DFT results

PET-MAD-S 1.6 (machine-learned potential) gives ordered Mg0.5Hg0.5S (space group P4/mmm, No. 123) a modulus of rigidity (Hill average) of 33.02 GPa, an aggregate Young's modulus Y (VRH) of 86.36 GPa, an elastic stiffness coefficient c11 of 126.7 GPa, an elastic stiffness coefficient c12 of 48.31 GPa, an elastic stiffness coefficient c13 of 53.08 GPa and an elastic stiffness coefficient c33 of 111.0 GPa.

When SrSe (Fm-3m) at ambient pressure is measured, the volume is 30.23 Å³/atom (diffraction). PET-MAD-S 1.6+D3(BJ) (machine-learned potential) predicts that rock-salt SrSe (space group Fm-3m) (at 4 GPa) has a cell volume per atom of 28 Å³/atom.

GGA-PBE gives VFeC (space group P3m1) (at 2 GPa) a DOS near EF (about ±0.2 eV) of 0.936 states/eV per atom, a Fermi velocity averaged over the Fermi surface of 2.302 10⁵ m/s, a spin polarization ratio near the Fermi energy of 15.95 % and a max. atomic spin moment ms of 1.015 Bohr magnetons.

GGA-PBE gives Pb3ZrTi2O9 (lead zirconium titanium oxide) (space group P4mm, No. 99) ((001) biaxial strain, ε = +0.75%) an a-axis lattice constant of 3.951 Å, a lattice parameter c of 13.69 Å, a mass per unit volume of 7.400 g/cm³, an average nearest-neighbor distance of 2.042 Å, a minimum first-shell distance around Zr of 1.937 Å and a longest Zr bond length in the first coordination shell of 2.075 Å.

GGA-PBEsol predicts that sulvanite copper niobium sulfide (space group P-43m, No. 215) (under uniaxial strain of -1% in the [001] direction) has a harmonic average of the effective mass of holes over crystal directions of 0.746 m₀, a strain energy per atom of 0.716 meV per atom and a uniaxial stress (tension positive) of -1.048 GPa.

GGA-PBEsol gives ordered Cs0.75Li0.25Ge (space group Pnma, No. 62) a formation energy from the elements of -0.3 eV per atom.

GGA-PBEsol gives Cd2TiSnO6 (cadmium titanium tin oxide) (space group R3, No. 146) ((0001) biaxial strain, ε = +1%) a conduction-band effective mass of 0.32 m₀.

GGA-PBEsol predicts that Pt2Ge (platinum germanide) (space group Pnma, No. 62) has a DOS near EF (about ±0.4 eV) of 0.242 states/eV per atom.